Simulation summary

* rhombohedral In2 P1 Sb1 (#160): PBEsol (remark: without LO-TO splitting) top optical phonon 293 cm⁻¹
* GeSi3 (R3m), As substituting for Ge, under +4.5% of biaxial strain in the (0001) plane ({111} on the underlying cubic axes), 25% As: PBE lattice constant a 4.096 Å, lattice constant c 18.70 Å, mean distance from the doped site to its 4 nearest neighbours 2.520 Å, change in volume per atom -0.993 %
* Al2 Se1 Te1, substitutional As impurity at the Te site (site 3 of 3) in a sheet, 16.7% As doping: PBE+D3(BJ) net spin moment of the cell 1 μB, largest spin moment on one atom 0.406 μB
* Hf1 S4 Sn1, substitutional Cl impurity at the S site (next to 2 Hf and 1 Sn) in a sheet, 12.5% Cl doping: PBEsol height between the outermost atoms 3.066 Å, mean distance from the doped site to its 3 nearest neighbours 2.732 Å, change in area per atom 2.923 %
* Cd1 O4 Sn3, substitutional Al impurity at the Sn site (site 1 of 2) in a sheet, 8.33% Al doping: PBE+D3(BJ) (remark: doubtful: the average over energy may be far from the value at the Fermi level itself, and can even change the other way) density of states within about 0.4 eV of the Fermi level 0.128 states/eV per atom
* InGaZnO4 (R3m), (11-20) surface, 4.9 Å film: LDA electron affinity 4.96 eV
* SnSi4C5 (R3m), neutral C-on-Si antisite (site 2 of 4), 30-atom cell: r²SCAN theoretical widest gap near the Fermi level 0.715 eV, theoretical gap between filled and empty levels 0.715 eV
* low quartz (silicon(IV) oxide), (0001)-oriented surface, thickness t = 11.0 Å: r²SCAN theoretical smallest direct gap 4.254 eV [lab value: bulk SiO2 (P42/mnm): optical gap 8.75 eV (single crystal, 290 K, optical absorption threshold)]
* Janus SnSSe (P3m1), sheet, 2 layers: PBEsol+D3(BJ) (remark: doubtful) ionization potential 5.97 eV
* trigonal C1 Si3 (#156), neutral missing Si atom (next to 3 C), 36-atom cell, C-rich growth conditions: AM05 (remark: doubtful: it includes the strain energy of another functional's geometry) defect formation energy 1.73 eV
* monoclinic Mo1 S2 Te2 W1 (#8): r2SCAN+D3(BJ) hole mass (harmonic mean over directions) 1.353 m_e
* monoclinic Cu1 Ni1 (#12), (110)-oriented surface, thickness t = 4.8 Å: PBE work function 4.32 eV
* monoclinic Au1 Ni2 (#12), (100)-oriented surface, thickness t = 13.1 Å: LDA (remark: doubtful: it includes the strain energy of another functional's geometry) surface energy 1.72 J/m²
* tetragonal Cu1 O2 Sn1 (#99), sheet, 2 monolayers: LDA (remark: doubtful) work function 5.47 eV
* monoclinic Ge4 S2 Se1 Te1 (#6), sheet, 2 monolayers: HSE06@PBE (remark: doubtful) electron affinity 3.31 eV
* SiGe (Pm), neutral Si-on-Ge antisite (site 1 of 4), 32-atom cell, Ge-rich: MACE-MPA-0 (machine-learned potential) defect formation energy -0.06 eV
* WP (tungsten monophosphide), (100) film, film thickness ~8 Å: WC theoretical band gap 0.00 eV
* PdNi (R-3m), neutral Ni-on-Pd antisite, 32-atom cell, Ni-rich: PBE defect formation energy 0.14 eV
* monoclinic MgSiO3 (magnesium metasilicate) (#12): HSE06@PBE theoretical band gap 6.32 eV [lab value: MgSiO3 (enstatite, Pbca): band gap 8.8 eV (300 K, normal-incidence specular reflectance)]
* monoclinic Ga1 In1 Sb2 (#8), (010)-oriented surface, thickness t = 8.7 Å: MACE-MPA-0 (machine-learned potential) surface energy 0.27 J/m²
* hexagonal Mo1 Ta1 Te4 (#187), neutral missing Te atom (next to 3 Ta), 24-atom supercell: rev-vdW-DF2 (remark: doubtful) density of states within about 0.4 eV of the Fermi level 0.381 states/eV per atom
* orthorhombic Cl3 Cs2 Hg1 I3 Pd1 (#42): PBE energy of formation -1.06 eV per atom
* triclinic Ge2 O4 S2 Sn1 (#1): PBEsol energy of mixing from SnGe2O6 and SnGe2S6 in the C2 structure 12.59 meV/atom
* orthorhombic Ge1 Si3 Ti2 (#20), substitutional As impurity at the Ge site, sublattice concentration 1/4: PBEsol density of states within about 0.4 eV of the Fermi level 0.324 states/eV per atom